{"compound": "InGa2Sb3", "space_group": "P3m1", "system": "neutral Sb vacancy (next to 3 Ga and 1 In), 24-atom cell, from the pure elements", "method": "PBE+D3(BJ)", "remark": "doubtful: it includes the strain energy of another functional's geometry", "defect formation energy [eV]": 2.37}
{"compound": "PdTa2S2Se4", "space_group": "Cm", "system": "two-dimensional (2D) nanosheet, thickness 1 layer", "method": "GGA-PBEsol", "remark": "doubtful", "work function Φ [eV]": 5.52}
{"compound": "Hf3ZrSe8", "space_group": "P-3m1", "method": "PBE+D3(BJ)", "elastic modulus C44 [GPa]": 14.56, "HfSe2–ZrSe2 mixing energy (P-3m1 endmembers as reference) [meV per atom]": 0.602, "Voigt-Reuss-Hill Poisson ratio ν_VRH": 0.205}
{"compound": "Pt2Al3", "space_group": "P-3m1", "method": "TPSS", "average DOS within approximately ±0.4 eV of the Fermi level [states/eV per atom]": 0.189}
{"compound": "hexacelsian (barium aluminosilicate)", "space_group": "P-3", "system": "substitutional Sn on the Si site, site fraction 1/6", "method": "HSE06@PBE", "computed largest gap near E_F [eV]": 5.866, "computed highest occupied to lowest unoccupied eigenvalue gap [eV]": 5.866}
{"compound": "Zn5S2Se2Te", "space_group": "Imm2", "method": "r²SCAN", "average electron effective mass [m₀]": 0.15}
{"compound": "W4S7Se", "space_group": "P3m1", "system": "P substituting for Se, 1 in 4", "method": "PET-OMAD-S+D3(BJ) (machine-learned potential)", "energy of substitution [eV]": 0.73}
{"compound": "(11-20)-oriented Al2BAs3 surface", "space_group": "P3m1", "system": "thickness t = 3.8 Å", "method": "HSE06@PBE", "computed band gap [eV]": 2.26}
{"compound": "(10-10)-oriented AuCoAs2 surface", "space_group": "P-3m1", "system": "thickness t = 6.7 Å", "method": "GGA-PBE", "average nearest-neighbour interatomic distance [Å]": 2.425, "film thickness (nucleus to nucleus) [Å]": 5.186, "shortest interatomic distance [Å]": 2.353}
{"compound": "(100)-oriented Ga2AlAsSb2 surface", "space_group": "Imm2", "system": "thickness t = 8.5 Å", "method": "PET-MAD-S 1.6 (machine-learned potential)", "surface energy γ [J m⁻²]": 0.63}
{"compound": "S", "space_group": "Pm-3m", "system": "(001) surface, 20.3 Å film", "method": "GGA-PBE", "remark": "doubtful: the cells may differ in a second way, such as a distortion that only some of them made, so their differences needn't come from the stated change", "work function Φ [eV]": 5.87, "observed": "S (Fddd): work function 5.4 eV"}
{"compound": "PdPtTe2", "space_group": "R3m", "system": "(11-20) surface, 6.0 Å film", "method": "GGA-PBE", "surface energy γ [J m⁻²]": 0.41}
{"compound": "rock-salt zirconium mononitride", "space_group": "Fm-3m", "system": "substitutional vanadium on the Zr site, site fraction 1/16", "method": "GGA-PBEsol", "average DOS within approximately ±0.4 eV of the Fermi level [states/eV per atom]": 0.338, "spin polarisation near the Fermi level [%]": 4.24, "total spin moment per cell [μ_B]": 1.114, "largest atomic spin magnetic moment [μ_B]": 1.186}
{"compound": "(11-20)-oriented AgAl surface", "space_group": "R-3m", "system": "thickness t = 8.9 Å", "method": "GGA-PBE", "average nearest-neighbour interatomic distance [Å]": 2.701, "film thickness (nucleus to nucleus) [Å]": 7.249, "shortest interatomic distance [Å]": 2.678}
{"compound": "Na2AlInSi4O12", "space_group": "C2", "system": "substitutional Sr on the Na site (site 2 of 2), site fraction 1/4", "method": "PET-OMat-S+D3(BJ) (machine-learned potential)", "energy of substitution [eV]": -1.15}
{"compound": "BaIn4Si3", "space_group": "P4/mmm", "method": "GGA-PBE", "average DOS within approximately ±0.4 eV of the Fermi level [states/eV per atom]": 0.482}
{"compound": "(11-20)-oriented magnesium peroxide surface", "space_group": "R-3m", "system": "thickness t = 7.9 Å", "method": "HSE06@PBE", "computed band gap [eV]": 4.24, "observed": "MgO2 (Pa-3): optical gap 4.41 eV (nanostructure, UV-Vis absorption)"}
{"compound": "BiSbTe3", "space_group": "C2/m", "system": "sheet, 1 layer", "method": "HSE06@PBE", "VBM depth below vacuum [eV]": 5.29}
{"compound": "ScCd3", "space_group": "P63/mmc", "system": "(0001) surface, 12.0 Å film", "method": "r²SCAN", "average nearest-neighbour interatomic distance [Å]": 3.025, "film thickness (nucleus to nucleus) [Å]": 9.953, "shortest interatomic distance [Å]": 3.011}
{"compound": "indium monotelluride", "space_group": "R3m", "system": "two-dimensional (2D) nanosheet, 2-layer-thick film", "method": "PBE+D3(BJ)", "computed band gap [eV]": 0.96, "observed": "InTe (P63/mmc): band gap 2.1 eV (film, 1 layer, scanning tunnelling spectroscopy)"}
{"compound": "Sn6SiGeO16", "space_group": "Pmmm", "method": "rigid-ion Morse (force field)", "V/N [Å^3/atom]": 11.2}
{"compound": "PdPt5GeSi5", "space_group": "P4mm", "system": "neutral Pt monovacancy (site 5 of 5), supercell of 48 atoms", "method": "r²SCAN", "average DOS within approximately ±0.4 eV of the Fermi level [states/eV per atom]": 0.196}
{"compound": "In3GaScAlN6", "space_group": "Cm", "method": "GGA-PBEsol", "average electron effective mass [m₀]": 0.16}
{"compound": "PtAu", "space_group": "P-6m2", "method": "r2SCAN+rVV10", "avg. Fermi velocity v_F [10⁵ m/s]": 8.088}
{"compound": "InAlN2", "space_group": "P3m1", "system": "neutral N monovacancy (next to 1 Al and 3 In), 36-atom cell, chemical potentials of the pure elements", "method": "GGA-PBEsol", "defect formation energy [eV]": 1.92}
{"compound": "(110)-oriented lutetium pyrosilicate surface", "space_group": "C2/m", "system": "thickness t = 15.9 Å", "method": "MACE-MPA-0 (machine-learned potential)", "surface energy γ [J m⁻²]": 1.05}
{"compound": "FeMoSi2", "system": "(001) slab, around 9 Å in thickness, indices relative to the ordered structure's axes, outermost Mo exchanged for Cr", "method": "GGA-PBEsol", "average DOS within approximately ±0.2 eV of the Fermi level [states/eV per atom]": 0.759, "spin polarisation near the Fermi level [%]": -16.30, "largest atomic spin magnetic moment [μ_B]": 2.554}
{"compound": "TiMo6", "space_group": "C2/m", "method": "GGA-PBE", "computed band gap [eV]": 0.00}
{"compound": "B2 MnHg", "system": "neutral Mn-on-Hg antisite, supercell of 32 atoms", "method": "PW91", "average DOS within approximately ±0.4 eV of the Fermi level [states/eV per atom]": 0.634, "spin polarisation near the Fermi level [%]": -8.31, "total spin moment per cell [μ_B]": 3.775, "largest atomic spin magnetic moment [μ_B]": 4.046}
{"compound": "(001)-oriented Cu5Al surface", "space_group": "P2/m", "system": "thickness t = 12.6 Å", "method": "MACE-MPA-0 (machine-learned potential)", "surface energy γ [J m⁻²]": 1.31}
{"compound": "NbW3S2Se6", "space_group": "P3m1", "method": "r2SCAN+D3(BJ)", "length of lattice vector a [Å]": 3.302, "c [Å]": 25.61}
{"compound": "CdZnSSe", "space_group": "R3m", "method": "HSE06@PBE", "computed band gap [eV]": 1.53, "observed": "Cd0.5Zn0.5S0.5Se0.5 (wurtzite, P63mc): band gap 2.43 eV (film, 300 K, optical transmission)"}